[DFT-r2SCAN] monoclinic BrCl2Cs2I3Mg2 (Pm) (remark: doubtful: it includes the strain energy of another functional's geometry): energy of mixing from Cs2Mg2Br3I3 and Cs2Mg2Cl3I3 in the Pm structure = -3.004 meV/atom
[MACE-MPA-0 (machine-learned potential)] rhombohedral AsGa4P3 (R-3m), Se dopant on an As site (SeAs), 1 out of 4: substitution energy = -0.13 eV
[DFT-r2SCAN] niggliite (PtSn), (11-20) surface plane, slab thickness = 4.1 Å (remark: doubtful: it includes the strain energy of another functional's geometry): surface energy = 0.95 J/m²
[DFT-PBE] CsGaS2-mC16, (0 0 1) surface plane, slab thickness = 5.5 Å: electron affinity = 2.20 eV
[DFT-PBEsol] triclinic CdHgTe3Zn (P1), Sb dopant on a Te site (SbTe) (site 1 of 6), 1 out of 18: lattice constant a = 7.748 Å, lattice constant b = 7.747 Å, lattice constant c = 7.781 Å, mean distance from the doped site to its 4 nearest neighbours = 2.648 Å, change in volume per atom = -0.322 %
[DFT-HSE06] Ba4TiFeTa2O12 (I4/mmm): calculated band gap = 0.00 eV
[PBE+D3(BJ)] monoclinic GeN4Si2 (Pm): calculated widest gap near the Fermi level = 3.775 eV, calculated gap between filled and empty levels = 3.775 eV
[r²SCAN+SOC] Ag, (1 1 1) surface plane, slab thickness = 7.0 Å: surface energy = 0.91 J/m²; vs lab value: Ag (Fm-3m): mean surface energy 1.14 J/m²
[WC] B2 CoFe (Pm-3m) (remark: doubtful: it includes the strain energy of another functional's geometry): formation energy = -0.05 eV per atom
[DFT-PBE] In3Ga2As5 (Cm), (010) surface, 4.2 Å film: mean distance to the nearest neighbour = 2.501 Å, distance between the film's outermost nuclei = 2.758 Å, shortest distance between two atoms = 2.432 Å
[optB88-vdW] Ta3Nb2Si4C (Imm2): volume = 15.9 Å³ per atom
[PET-OMat-S (machine-learned potential)] CsAuSe (Cmcm), neutral Cs vacancy, 24-atom cell, from the pure elements: formation energy = 2.40 eV
[PET-OMAD-S (machine-learned potential)] chalcopyrite AgInSe2 (I-42d): formation energy = -0.37 eV per atom; vs lab value: formation enthalpy -241.8 kJ/mol
[r²SCAN+rVV10] tetragonal IrO2 (P4_2/mnm), Sb dopant on an Ir site (SbIr), 1 out of 8: density of states within about 0.4 eV of the Fermi level = 0.432 states/eV per atom
[DFT-PBE] L10 MnGa (P4/mmm), (110) surface, 11.3 Å film: work function = 4.51 eV
[DFT-PBE] CsCl-type CsI: calculated band gap = 3.67 eV; vs lab value: band gap 6.4 eV (B2 (CsCl type), at zero pressure)
[DFT-PBE] Ga6PN5 (P31m): hole mass (harmonic mean over directions) = 0.370 m_e, shear modulus (Hill average) = 88.01 GPa, Young's modulus (Hill average) = 220.1 GPa, highest zone-centre vibration of the computed cell = 624.5 cm⁻¹, energy of mixing from GaP and GaN in the P3m1 structure = 102.8 meV/atom, Poisson's ratio (Hill average) = 0.250
[HSE06@PBE] wurtzite InP (P6_3mc), (10-10) surface plane, slab thickness = 10.8 Å: ionization energy = 5.53 eV; vs lab value: InP (F-43m): ionisation energy 5.7 eV (photoemission threshold)
[HSE06@PBE] trigonal GaIn2P3 (P3m1): calculated widest gap near the Fermi level = 1.346 eV, calculated gap between filled and empty levels = 1.346 eV
[optB88-vdW] TaW3Se4Te4 (P3m1), Br substituting for Te (site 2 of 4), 1 in 12: density of states within about 0.4 eV of the Fermi level = 0.389 states/eV per atom
[r²SCAN+D3(BJ)] W2SeTe3 (Pm): lattice constant a = 6.252 Å, lattice constant b = 3.431 Å, lattice constant c = 13.97 Å, β of the conventional cell = 90.04 °
[DFT-r2SCAN] CaCd2P2 (P-3m1): volume = 22.5 Å³ per atom; vs lab value: volume 22.28 Å³/atom (diffraction)
[DFT (LDA)] NTi: density of states within about 0.2 eV of the Fermi level = 0.421 states/eV per atom, mean Fermi velocity = 7.070 10⁵ m/s
[rev-vdW-DF2] monoclinic CIY (C2/m), 2D form, layer count 1: work function = 4.57 eV
[DFT-r2SCAN] LaSH (P4/nmm), (100) surface, 12.2 Å film: electron affinity = 2.88 eV
[DFT-PBE] hexagonal Ba3KO9Ru2 (P6_3/mmc), neutral Ru monovacancy (VRu), supercell of 30 atoms (remark: doubtful): net spin moment of the cell = 7.997 μB
[PET-OMat-S (machine-learned potential)] galena (PbS) (Fm-3m), (001) surface, 14.8 Å film: surface energy = 0.20 J/m²
[AM05] rhombohedral CoRh (R-3m), (11-20) surface plane, slab thickness = 5.3 Å (remark: doubtful: it includes the strain energy of another functional's geometry): surface energy = 2.82 J/m²
[DFT (LDA)] monoclinic Ge2N4Si (Pm): lattice constant a = 7.853 Å, lattice constant b = 3.007 Å, lattice constant c = 7.864 Å
[PBEsol+D3(BJ)] Zn2GeP2Cl2 (C2), sheet, 1 layer (remark: doubtful: it includes the strain energy of another functional's geometry): formation energy = -0.12 eV per atom
[DFT-PBEsol] Ge13Si (R3m), neutral Ge vacancy (site 4 of 13), 42-atom cell, Ge-rich (remark: doubtful): formation energy = 2.19 eV
[DFT-PBE] tetragonal BCo2 (I4/mcm), (1 0 1) surface plane, slab thickness = 4.8 Å: magnetic moment = 0.70 μB per atom